Computed values

According to HSE06, YAl2N3 (P-3m1) (on the lattice of InAl2N3) (remark: doubtful: the step to a band edge, which was taken from another method's bands, may not hold here) has a calculated lowest direct bandgap of 1.305 eV. At the AM05 level, MgHg2O3 (Cmc21) shows an E$_{f}$ of -1.24 eV atom⁻¹. According to PET-MAD-S 1.6+D3(BJ) (machine-learned potential), TiHfPb$_{2}$O$_{6}$ (Fm$\bar{3}$m, No. 225) (-0.75% biaxial strain in the (001) plane) has an average volume per atom of 12.8 Å3/atom. At the PBEsol level, YLaO$_{3}$ (P3m1, No. 156) (-1.2% biaxial strain in the (0001) plane) shows a calculated band-gap energy of 4.07 eV. According to PBE, TaLaP$_{2}$F$_{2}$ (R$\bar{3}$m, No. 166) has an average volume per atom of 19.3 Å3/atom. According to GFN1-xTB (tight binding), GaN (+0.5% uniaxial strain along [11-20]) has a lowest zone-centre optic mode frequency (negative when imaginary) of 96.89 1/cm. According to r2SCAN, a two-dimensional (2D) nanosheet of SnZrS$_{4}$ (+0.8% uniaxial strain in its plane, at right angles to a shortest lattice vector) has a lattice parameter a of 3.663 Å, a b-axis lattice constant of 6.493 Å, an average nearest-neighbor distance of 2.559 Å, a geometric thickness (center to center of the outermost atoms) of 2.895 Å, a minimum first-shell distance around S of 2.556 Å and a longest S bond length in the first coordination shell of 2.634 Å. According to PET-MAD-S 1.6 (machine-learned potential), Ge7C (Amm2) has a lowest zone-centre optic mode frequency (negative when imaginary) of 39.05 1/cm. At the MACE-MPA-0 (machine-learned potential) level, HgNa$_{2}$GeO$_{4}$ (Pmm2, No. 25) (remark: without LO-TO splitting) shows a maximum zone-center phonon frequency (no LO-TO splitting) of 545 1/cm. According to LDA, a two-dimensional (2D) nanosheet of ReMoSe$_{4}$ (on the lattice of MoReS4) has a work function of 4.44 eV. At the PBEsol level, SnCuAg$_{2}$ (P3m1, No. 156) (at 20 GPa) shows a D(E) averaged from about 0.2 eV below to about 0.2 eV above E$_{F}$ of 0.286 states/eV per atom and an average band velocity magnitude at E$_{F}$ of 9.474 10⁵ m/s. According to PBEsol, zinc-blende InSb (F-43m) has an average volume per atom of 34.4 Å3/atom. Experimentally, InSb (F-43m) has a volume of 33.98 Å³/atom (diffraction). According to PBE, Al$_{4}$P$_{3}$As (P$\bar{4}$m2, No. 115) (+1.5% biaxial strain in the (001) plane) has a harmonic mean of the directional hole effective masses of 0.324 m₀, a strain energy of 3.517 meV per atom and a mean biaxial stress (tension positive) of 1.754 GPa. At the WC level, SnPbTe$_{2}$ (Pmma, No. 51) (remark: doubtful) shows a D(E) averaged from about 0.2 eV below to about 0.2 eV above E$_{F}$ of 0.100 states/eV per atom. According to LDA, ScTe$_{2}$Sb$_{3}$Se (R3m, No. 160) (-1% biaxial strain in the (10-10) plane) (remark: doubtful) has a D(E) averaged from about 0.2 eV below to about 0.2 eV above E$_{F}$ of 0.159 states/eV per atom. According to GFN1-xTB (tight binding), Ag$_{7}$Li (Fm$\bar{3}$m, No. 225) has a G$_{VRH}$ of 21.87 GPa, a Hill Young's modulus E$_{H}$ of 60.92 GPa, an elastic tensor component C$_{11}$ of 113.3 GPa, an elastic tensor component C$_{12}$ of 85.33 GPa, an elastic tensor component C$_{44}$ of 29.54 GPa and a ν$_{VRH}$ of 0.393. At the rev-vdW-DF2 level, Al2B3N4As (Cm) (at 4.5 GPa) shows a D(E) averaged from about 0.2 eV below to about 0.2 eV above E$_{F}$ of 0.028 states/eV per atom. According to r2SCAN, Al$_{6}$CuRh$_{2}$NiCo$_{2}$ (Pmm2, No. 25) (remark: doubtful: it includes the strain energy of another functional's geometry) has an E$_{f}$ of -0.72 eV atom⁻¹. According to PET-OMat-S+D3(BJ) (machine-learned potential), AlGa$_{5}$In$_{2}$N$_{8}$ (Cm, No. 8) (+4.5% biaxial strain in the (100) plane, other dimensions held) has a strain energy of 55.65 meV per atom and a mean biaxial stress (tension positive) of 14.48 GPa. At the revPBE+D3(BJ) level, ZnSiO3 (Ibam) (remark: doubtful: it includes the strain energy of another functional's geometry) shows an energy relative to the Cm phase of -90.98 meV per atom. At the LDA level, B3NP2 (P3m1) shows a calculated band-gap energy of 0.44 eV. According to LDA, AlBP2 (Pmma) has an average volume per atom of 18.2 Å3/atom. According to LDA, MnBr2 (C2/m) has an average volume per atom of 24.4 Å3/atom. According to r2SCAN, GeSiC$_{2}$ (R3m, No. 160) has an average volume per atom of 11.6 Å3/atom. At the r2SCAN level, Al$_{10}$MoTi$_{5}$ (P4mm, No. 99) shows a crystal density of 4.020 g/cc, an average nearest-neighbor distance of 2.743 Å, a lattice parameter a of 3.878 Å, a c-axis length of 16.62 Å and a mean bond length between the Mo site and its 12 nearest neighbours of 2.795 Å. According to PET-OMAD-S (machine-learned potential), Al$_{4}$Ga$_{4}$As$_{7}$Sb (Pm, No. 6) (-1% uniaxial strain along [001]) has an average volume per atom of 23.4 Å3/atom. At the rev-vdW-DF2 level, Ge$_{2}$As$_{2}$Te$_{5}$ (P$\bar{3}$m1, No. 164) (-0.5% uniaxial strain along [11-20]) shows a ⟨ε$_{⊥}$⟩ of 0.155 %. According to PBEsol, HgAu$_{3}$MnBe$_{3}$ (R3, No. 146) (-1.5% biaxial strain in the (0001) plane) has a lattice strain Δd/d$_{0}$ of the (0001) planes of 1.943 %. At the HSE06@PBE level, Al$_{3}$GaMg$_{2}$O$_{8}$ (C2/m, No. 12) shows a calculated lowest direct bandgap of 5.536 eV. According to PBE, Ni$_{2}$KSe$_{2}$ (I4/mmm, No. 139) (+1.6% biaxial strain in the (001) plane) has an average volume per atom of 20.8 Å3/atom. Experimentally, unstrained Ni2KSe2 (I4/mmm) has a volume of 20.49 Å³/atom (diffraction). At the PET-MAD-S 1.6 (machine-learned potential) level, Ta$_{2}$SiGe (Pmmm, No. 47) shows a G$_{VRH}$ of 76.04 GPa, a Hill Young's modulus E$_{H}$ of 199.2 GPa, a ν$_{VRH}$ of 0.310, a longitudinal wave velocity of the polycrystalline aggregate of 4.834 km/s, a S-wave velocity of the polycrystalline material of 2.537 km/s and a Debye temperature Θ$_{D}$ from the average sound velocity of 333.5 K. At the LDA level, Ti$_{3}$HfSi$_{4}$ (P2$_{1}$/m, No. 11) shows a D(E) averaged from about 0.4 eV below to about 0.4 eV above E$_{F}$ of 0.397 states/eV per atom.